First-principles data

| crystal | symmetry | case | experiment | theory | atomic volume [Å3/atom] |
|---|---|---|---|---|---|
| CaLa₂HfZn₄ | R-3m, No. 166 | +1% [0001] uniaxial strain | - | MACE-MPA-0 (machine-learned potential) | 23.8 |
| Zr₃TiS₈ | Amm2, No. 38 | at 4.5 gigapascals | - | PBE | 19.2 |
| Al2AsSb | P3m1 | - | - | PBE+D4 | 26.0 |
| tetragonal PbTiO3 | P4mm | +1.6% uniaxial strain along [001] | unstrained PbTiO3 (P4mm): volume 12.62 Å³/atom (298 K, diffraction) | PET-OMat-S (machine-learned potential) | 14.2 |
| Ba₂HgB₂O₆ | R-3m, No. 166 | at 4 gigapascals | - | PBE | 13.8 |
| Hf3N4 | I-43d | - | - | LDA | 14.8 |
| HfTi₃N₂ | Pmn2₁, No. 31 | under biaxial strain of +2.4% in the (001) plane | - | r2SCAN | 13.4 |
| TiPtNi₂Si₄ | Pm, No. 6 | - | - | LDA | 13.3 |
| InCu7O4 | C2/m | +1.2% biaxial strain in the (001) plane | - | MACE-MPA-0 (machine-learned potential) | 14.5 |
| CdZn3S2Se2 | P3m1 | -1.2% biaxial strain in the (0001) plane | - | Stillinger-Weber (force field) | 22.0 |
| PbAs₂CSe₅ | P3m1, No. 156 | - | - | rev-vdW-DF2 | 21.9 |
| LiZnC12 | P6/mmm | +1.6% biaxial strain in the (11-20) plane | - | PBE | 13.9 |